{"compound": "WMoSe₃Te", "space_group": "P3m1", "method": "rev-vdW-DF2", "calculated minimum direct band gap [eV]": 1.201}
{"compound": "CaCO3", "space_group": "Pnma", "system": "-0.8% biaxial strain in the (001) plane", "method": "r²SCAN", "calculated minimum direct band gap [eV]": 5.413}
{"compound": "cubic SrHfO₃", "method": "GGA-PBEsol", "calculated minimum direct band gap [eV]": 3.940, "measured": "SrHfO3 (Pnma): band gap 6.1 eV (film, spectroscopic ellipsometry)"}
{"compound": "InGaSe₂", "space_group": "P6̄m2", "method": "HSE06@PBE", "calculated minimum direct band gap [eV]": 1.062}
{"compound": "CdSnO₂", "space_group": "P4mm", "method": "LAK", "calculated minimum direct band gap [eV]": 1.348}
{"compound": "BiSbS₃", "space_group": "C2", "system": "biaxially strained by +1.2% in the (100) plane", "method": "HSE", "calculated minimum direct band gap [eV]": 2.224}
{"compound": "LaCuOS", "space_group": "P4/nmm", "method": "GGA-PBE", "calculated minimum direct band gap [eV]": 1.609, "measured": "band gap 3.1 eV"}
{"compound": "Ge₄SSe₂Te", "space_group": "Pm", "method": "rev-vdW-DF2", "calculated minimum direct band gap [eV]": 0.663}
{"compound": "In₄Te₂SeS", "system": "ultrathin sheet, uniaxial strain of -1.5% parallel to the shortest primitive vector", "method": "HSE06@PBE", "calculated minimum direct band gap [eV]": 1.527}
{"compound": "10H-ZnS", "space_group": "P63mc", "system": "-3% uniaxial strain along [1-100]", "method": "HSE06@PBE", "calculated minimum direct band gap [eV]": 3.343, "measured": "ZnS (sphalerite, F-43m): band gap 3.8 eV (p-type)"}
{"compound": "K₂MgH₄", "space_group": "I4/mmm", "method": "PBE0@PBE", "calculated minimum direct band gap [eV]": 5.689}
{"compound": "Mg₃As₂O₈", "space_group": "P2₁/c", "method": "PBE0", "calculated minimum direct band gap [eV]": 6.298}
{"compound": "HfSiO4", "space_group": "F-43m", "system": "on the lattice of TiSiO4", "method": "GGA-PBE", "calculated minimum direct band gap [eV]": 4.934}
{"compound": "ScAlN₂", "space_group": "P3m1", "system": "constrained to the GaAlN₂ lattice", "method": "GW (G₀W₀@LDA)", "calculated minimum direct band gap [eV]": 4.374}
{"compound": "WMoS₂Se₂", "space_group": "Cm", "method": "optB88-vdW", "calculated minimum direct band gap [eV]": 1.435, "measured": "WMoS2Se2 (alloy, P63/mmc): optical gap 1.74 eV (nanostructure, UV-Vis absorbance)"}
{"compound": "Al₃AsSb₂", "space_group": "P3m1", "system": "biaxially strained by -3% in the (112̄0) plane", "method": "LDA", "calculated minimum direct band gap [eV]": 0.397}
{"compound": "PbAs2O6", "space_group": "P-31m", "method": "GGA-PBE", "calculated minimum direct band gap [eV]": 2.505}
{"compound": "Ga₂PAs", "space_group": "Pm", "method": "GGA-PBE", "calculated minimum direct band gap [eV]": 0.691, "measured": "GaP0.5As0.5 (alloy, F-43m): smallest direct gap 2.04 eV (polycrystal, 1e+17 carriers per cm³, 300 K, electroreflectance)"}
{"compound": "Hf₂SnGeO₈", "space_group": "Cmmm", "system": "biaxially strained by +1.5% in the (010) plane", "method": "rev-vdW-DF2", "calculated minimum direct band gap [eV]": 1.692}
{"compound": "Cs₂PtC₂", "space_group": "P3̄m1", "method": "HSE06@PBE", "calculated minimum direct band gap [eV]": 2.122}
{"compound": "InGa₃Se₄", "space_group": "P3m1", "system": "biaxially strained by -1.5% in the (0001) plane", "method": "r²SCAN", "calculated minimum direct band gap [eV]": 1.330}
{"compound": "GeSi₉", "space_group": "Cm", "system": "+2% strain along [010], no Poisson relaxation", "method": "LDA", "calculated minimum direct band gap [eV]": 0.903}
{"compound": "ZrPtS₂Se₂", "system": "ultrathin sheet, uniaxially strained in-plane by +1.5%, normal to a shortest lattice vector", "method": "revPBE", "calculated minimum direct band gap [eV]": 0.875}
{"compound": "Sn₃GeO₄", "space_group": "Cm", "system": "at 2 GPa", "method": "LDA", "calculated minimum direct band gap [eV]": 1.515}